Computed values

As measured, SiO2 (P42/mnm) has an optical gap of 8.75 eV (single crystal, 290 K, optical absorption threshold). According to PBE0, SiO2 (silica) (space group #180) has a computed smallest direct gap of 8.200 eV. At the PBEsol level, Pb2 Se1 Te1 (space group #166) shows a V/N of 30.8 Å³ per atom. At the PBE level, rhombohedral Sb (space group R-3m) (+3.6% biaxial strain in the (0001) plane) (remark: doubtful) shows a density of states within about 0.2 eV of the Fermi energy of 0.073 states/eV per atom. According to HSE06@PBE, Na2S (sodium sulfide) (space group #194) (under 4 GPa) has a computed VBM–CBM gap of 3.03 eV. At the SevenNet-l3i5 (machine-learned potential) level, Li2 Nb1 O6 V1 (space group #83) shows a VRH shear modulus G of 85.88 GPa, an isotropic Young's modulus in the Voigt–Reuss–Hill (VRH) scheme of 214.3 GPa, a second-order elastic constant C11 of 216.6 GPa, a second-order elastic constant C12 of 102.2 GPa, a second-order elastic constant C13 of 61.77 GPa and a second-order elastic constant C33 of 419.3 GPa. According to HSE06, Al1 In3 N4 (space group #8) ((010) plane strained biaxially by -0.75%) has a computed VBM–CBM gap of 1.52 eV. According to PBE, Al2Cu (space group I4/mmm) (+2% uniaxial strain along [100]) has a density of states within about 0.2 eV of the Fermi energy of 0.373 states/eV per atom and a σ_uniaxial (tensile > 0) of 2.566 GPa. According to PBE, La1 Ru3 Si2 (space group #191) (uniaxial strain ε = -3% along [0001]) (remark: without LO-TO splitting) has a highest phonon wavenumber at q = 0 (without LO–TO splitting) of 420 cm-1. According to PBEsol, Nb1 O6 Sn1 Sr2 (space group #123) has a theoretical density of 5.991 g/cm3, an average nearest-neighbor distance of 2.186 Å, a cell parameter a of 4.052 Å, a c-axis lattice parameter of 8.150 Å and a ⟨d⟩ from the Nb site to its 6 NNs of 2.017 Å. According to BLYP, Cd1 Mg3 O4 (space group #221) has a V/N of 11.4 Å³ per atom. According to CHGNet 0.3.0 (machine-learned potential), Fe1 La2 O6 Ti1 (space group #123) has a V/N of 12.4 Å³ per atom. According to PBEsol, MnS (space group Cmc21) (+1% uniaxial strain along [001]) has a longest Mn bond length in the first coordination shell of 2.332 Å and an average lateral strain of -0.448 %.